{"formula": "Y2CoMnO6", "sg": "P21/c", "xc": "r2SCAN+U", "Curie transition temperature [K]": 129, "mean-field ordering temperature [K]": 188, "paramagnetic Curie–Weiss temperature [K]": 187, "width of the magnon spectrum [meV]": 65, "spin stiffness D [meV Å²]": 79, "Aex [pJ/m]": 1.7, "measured": "Curie temperature 75 K (roughly, by magnetic measurements, on a polycrystal), Curie-Weiss temperature 83 K (from the magnetic susceptibility, on a polycrystal)"}
{"formula": "CsRb3Tl2F6", "sg": "C2/m", "xc": "r2SCAN", "average volume per atom [Å³/atom]": 22.9}
{"formula": "C5H16CdCl2O9P2", "sg": "P-1", "xc": "r2SCAN+rVV10", "energy spacing of the two uppermost valence bands [eV]": 0.02}
{"formula": "Hg3MnTe4", "sg": "P-43m", "xc": "HSE06", "theoretical bandgap energy [eV]": 0.80}
{"formula": "Ni3Pd7", "sg": "C2/m", "xc": "r2SCAN", "magnetization [T]": 0.44, "spin polarization of the density of states at the Fermi level [%]": -64}
{"formula": "C7H7Cl2NO2S", "sg": "P-1", "xc": "r2SCAN+rVV10", "average volume per atom [Å³/atom]": 11.3, "measured": "volume 12.01 Å³/atom (299 K, diffraction)"}
{"formula": "BiAsSe3", "sg": "P21/m", "xc": "r2SCAN shifted to the HSE06 gap + SOC", "static refractive index n(0)": 4.63, "high-frequency dielectric constant": 21.5, "optical constant n at 589 nm": 5.04, "optical birefringence (λ → ∞)": 1.346, "refractive-index anisotropy at 589 nm": 1.316, "direct optical absorption onset E_onset at 1 μm⁻¹ [eV]": 0.80}
{"formula": "WCo8", "sg": "I4/mmm", "xc": "r2SCAN", "tungsten 5d density of states at the Fermi energy per eV per tungsten atom": 1.24, "cobalt 3d density of states at the Fermi energy per eV per cobalt atom": 0.85}
{"formula": "TlAc(SeO3)2", "sg": "R-3", "xc": "r2SCAN", "energy above the hull (EAH) [meV atom⁻¹]": 77, "cohesion energy [eV atom⁻¹]": 4.43, "ρ_calc [g cm⁻³]": 5.91, "ΔEf with SOC [eV atom⁻¹]": -1.634}
{"formula": "KGdBeS3", "sg": "Cmcm", "xc": "r2SCAN shifted to the HSE06 gap", "refractive index at 589 nm for light polarized along a": 2.27, "nb(589 nm)": 2.12, "refractive index nc at 589 nm": 2.26}
{"formula": "Ca2CuZn6", "sg": "P-3m1", "xc": "r2SCAN", "CIELAB lightness": 92, "a* coordinate in CIELAB color space": -1, "color parameter b*": 5, "C*": 5}
{"formula": "Gd2FeCoSi2", "sg": "P-4m2", "xc": "r2SCAN", "electric field gradient (EFG) Vzz at cobalt nuclei [×10²¹ V/m²]": -2.90, "η of the EFG at Co": 0.00, "magnitude of the Co quadrupole coupling constant [MHz]": 29.4, "Co NQR frequency ν_NQR (highest line) [MHz]": 6.31, "electric field gradient (EFG) Vzz at silicon nuclei [×10²¹ V/m²]": -0.82, "η of the EFG at Si": 0.88}
{"formula": "ZrBeHg", "sg": "Cmcm", "xc": "r2SCAN", "enthalpy of formation [eV atom⁻¹]": -0.24}
{"formula": "Au3In", "sg": "Pm-3m", "xc": "r2SCAN", "electronic density of states N(EF) with SO coupling [per eV per atom]": 0.30}
{"formula": "Rb2Cr2TiSe6", "sg": "C2/m", "xc": "r2SCAN+rVV10", "mean Bader effective charge QB of Rb [e]": 0.80, "mean Bader effective charge QB of Cr [e]": 1.27, "mean Bader effective charge QB of Ti [e]": 1.78, "mean Bader effective charge QB of Se [e]": -0.99}
{"formula": "TiVGeC", "sg": "P-3m1", "xc": "r2SCAN", "dNN(V–C) [Å]": 2.04, "dNN(Ti–C) [Å]": 2.11, "dNN(V–Ge) [Å]": 2.62}